With r²SCAN, we obtain for MoRh2Ga intermetallic (space group I4/mmm, #139) a density of 10.84 g/cm³, a mean distance to the nearest neighbour of 2.708 Å, a lattice constant a of 3.880 Å, a lattice constant c of 7.560 Å and a mean distance from the Mo site to its 12 nearest neighbours of 2.720 Å. Calculations on Tl3WO3F3 (space group R3, #146) (at 2 GPa) with GGA-PBEsol yield a hole mass (harmonic mean over directions) of 1.871 m_e. With GGA-PBEsol, we obtain for LuTlSe2 (lutetium thallium selenide) (space group R-3m, #166) a volume of 26.8 Å³/atom. With r²SCAN, we obtain for Ta4N5 (tantalum nitride) (space group I4/m, #87) a lattice constant a of 6.876 Å, a lattice constant c of 4.272 Å, a density of 13.05 g/cm³, a mean distance to the nearest neighbour of 2.106 Å, a shortest distance from Ta to its first shell of neighbours of 2.074 Å and a longest distance from Ta to its first shell of neighbours of 2.214 Å. When Ta4N5 (I4/m) is measured, a = 6.835, c = 4.272 Å. With GGA-PBEsol, we obtain for NiCo2Sn2 intermetallic (space group Pmma, #51) a density of states within about 0.2 eV of the Fermi level of 0.743 states/eV per atom, a spin polarisation near the Fermi level of -9.73 % and a largest spin moment on one atom of 0.399 μB. Calculations on MgAu2SnS4 (magnesium gold tin sulfide) (space group P-42m, #111) with GGA-PBEsol (remark: without LO-TO splitting) yield a highest zone-center phonon frequency of 324 cm-1. With LDA, we obtain for VMnIrCo intermetallic (space group Pmmm, #47) (remark: doubtful) a magnetocrystalline anisotropy (positive for an easy axis) of -0.086 meV/atom and a magnetocrystalline anisotropy per volume (positive for an easy axis) of -1.193 MJ/m³. Calculations on Fe2Te3 (iron telluride) (space group R-3, #148) with PBEsol+DMFT yield a largest lasting moment of a d shell in the paramagnet of 1.284 μB, a largest instantaneous moment of a d shell of 2.063 μB and a mass enhancement of the quasiparticles of 2.017. With SevenNet-0 (machine-learned potential), we obtain for Ni3Sb2 (nickel antimonide) (space group Ibam, #72) (+2% biaxial strain in the (001) plane, other dimensions held) an energy relative to the unstrained cell of 9.426 meV/atom and a mean in-plane stress, positive in tension of 4.415 GPa. Calculations on BaSnV2O8 (barium tin vanadium oxide) (space group P-3m1, #164) with TASK (remark: doubtful) yield a hole mass (harmonic mean over directions) of 2.109 m_e. Calculations on Sc3PtCu2Al3 intermetallic (space group P-62m, #189) with AM05 yield a computed band gap of 0.00 eV. Calculations on ordered ScSe0.25S0.75 (space group Cmmm, #65) with PET-OMAD-S (machine-learned potential) (remark: without LO-TO splitting) yield a highest zone-center phonon frequency of 370 cm-1.